Computed values

H4MgZnO4 (C2/m), -0.75% uniaxial strain along [010]
functional: PET-OMat-S+D3(BJ) (machine-learned potential)
mean atomic volume: 8 A^3/atom

1T-hafnium diselenide (P-3m1)
functional: r2SCAN+rVV10
mean atomic volume: 25 A^3/atom

ScAlO3 (scandium aluminate) (I4/mcm)
functional: MACE-MPA-0 (machine-learned potential)
mean atomic volume: 10 A^3/atom
experiment: ScAlO3 (Pnma): volume = 9.30 Å³/atom (293 K, diffraction)

YBa2Cu3O7 (Pmmm)
functional: DFT (PBE)
formation energy: -1.8 eV per atom
experiment: formation enthalpy = -2660 kJ/mol (solution calorimetry)

TaHf2NbC4 (Pmmm)
functional: r2SCAN meta-GGA
near-Fermi-level density of states (DOS, window half-width ≈ 0.2 eV): 0.388 states/eV per atom

Rb2MgFe3F12 (C2/m)
functional: PBE+U
mean atomic volume: 16 A^3/atom

CdSc2SnO6 (P-6m2), under an applied pressure of 9 GPa
functional: HSE06 hybrid DFT
theoretical energy gap: 0.4 eV

2H delafossite cuprous aluminate, -1.2% (0001) biaxial strain
functional: rigid-ion Morse (force field)
mean atomic volume: 10 A^3/atom
experiment: unstrained CuAlO2 (P63/mmc): volume = 9.99 Å³/atom (diffraction)

BaAl2TiO6 (R32)
functional: r2SCAN+D3(BJ)-ATM
formation energy: -3.0 eV per atom

SnGe4Se5 (Cm), ε_biax = -3% in the (001) plane, all other strains zero
functional: DFT (PBEsol)
theoretical energy gap: 0.0 eV

Fe2CoPdNi4 (Pmmm)
functional: EAM (force field)
Voigt–Reuss–Hill shear modulus: 56.24 GPa
Young's modulus (Voigt–Reuss–Hill average): 150.4 GPa

AuCu I, ε_biax = +1% in the (001) plane, all other strains zero
functional: r2SCAN meta-GGA
remark: without LO-TO splitting
highest optical phonon frequency at Γ: 181 cm⁻¹

MgCd2ZnO4 (Amm2)
functional: DFT (PBEsol)
direction-averaged hole mass mh (harmonic mean): 0.254 m_0

bct Sn (I4/mmm), -1.2% uniaxial strain along [100]
functional: AM05
mean atomic volume: 26 A^3/atom
experiment: unstrained Sn (I4/mmm): volume = 29.51 Å³/atom (diffraction)

HfTaW4 (F-43m)
functional: DFT (PBEsol)
near-Fermi-level density of states (DOS, window half-width ≈ 0.2 eV): 0.463 states/eV per atom

Pd6SnGeSi (P-6)
functional: MACE-MPA-0 (machine-learned potential)
c44: 58.22 GPa
isotropic Poisson ratio (VRH): 0.373
polycrystalline longitudinal elastic wave velocity vl: 4.342 km s⁻¹
vt (polycrystal): 1.955 km s⁻¹
Debye temperature (elastic): 261.1 K

Y2CoO4 (I4/mmm), under an applied pressure of 4 GPa
functional: DFT (PBEsol)
magnetization M: 0.2 Bohr magnetons per atom

PbGe5C2 (P3m1), under an applied pressure of 1.5 GPa
functional: GFN1-xTB (tight binding)
near-Fermi-level density of states (DOS, window half-width ≈ 0.4 eV): 0.174 states/eV per atom

SnGeSi2O8 (C2), -2.4% (100) biaxial strain
functional: HSE06@PBE
theoretical energy gap: 5.1 eV

ScCu2InO4 (P-3m1)
functional: r2SCAN+D3(BJ)
Voigt–Reuss–Hill shear modulus: 43.76 GPa
Young's modulus (Voigt–Reuss–Hill average): 119.5 GPa
c11: 209.8 GPa
c12: 78.82 GPa
c13: 111.3 GPa

ZrTi3N4 (C2/m), uniaxial strain ε = -0.75% along [001]
functional: WC
mean atomic volume: 10 A^3/atom

GaIn3N4 (P-43m)
functional: revPBE
theoretical energy gap: 0.0 eV

AlB6As7 (Fmm2)
functional: PBE+D3(BJ)
near-Fermi-level density of states (DOS, window half-width ≈ 0.4 eV): 0.088 states/eV per atom

Sb2SeTe2, sheet, +1.5% biaxial strain in its plane
functional: r2SCAN meta-GGA
remark: doubtful
valence band maximum below the vacuum level: 5.7 eV

MgCd3S2Te2 (P3m1)
functional: PET-OMAD-S (machine-learned potential)
mean atomic volume: 29 A^3/atom

GeSb2Te4 (GST124), freestanding sheet
functional: MS2
remark: doubtful
electron affinity: 4.1 eV

NiCu (P-6m2)
functional: DFT (PBE)
remark: doubtful
mean carrier speed at the Fermi energy: 3.974 10⁵ m/s

MnPtS2 (C2/m)
functional: DFT (PBE)
max. atomic spin moment ms: 4.157 μ_B

NaInO2 (sodium indate) (R-3m), uniaxial strain ε = +1% along [11-20]
functional: DFT (PBEsol)
remark: doubtful
direction-averaged hole mass mh (harmonic mean): 1.570 m_0

ReSSe, freestanding sheet
functional: DFT (PBE)
remark: doubtful
electron work function: 4.1 eV

vacancy-ordered double perovskite cesium hexachlorotitanate, under an applied pressure of 6 GPa
functional: DFT (PBEsol)
a-axis lattice constant: 9.427 Å
density ρ: 4.173 g/cm³
mean NN distance: 2.540 Å
shortest Cl nearest-neighbour distance: 2.314 Å
maximum distance from Cl to its first-shell neighbors: 2.314 Å
(V − V0)/V0: -20.52 %
experiment: Cs2TiCl6 (Fm-3m) at ambient pressure: density = 3.28 g/cm³ (298 K); Cs2TiCl6 (K2PtCl6 type (J1_1), Fm-3m) at ambient pressure: a = 10.24 Å

ZrSn3S8, freestanding sheet, uniaxial ΔL/L0 = +1.5% along the in-plane direction orthogonal to a shortest lattice vector
functional: DFT-LDA
remark: doubtful: the differences between the cells may be largely numerical noise or rounding
direction-averaged hole mass mh (harmonic mean): 0.353 m_0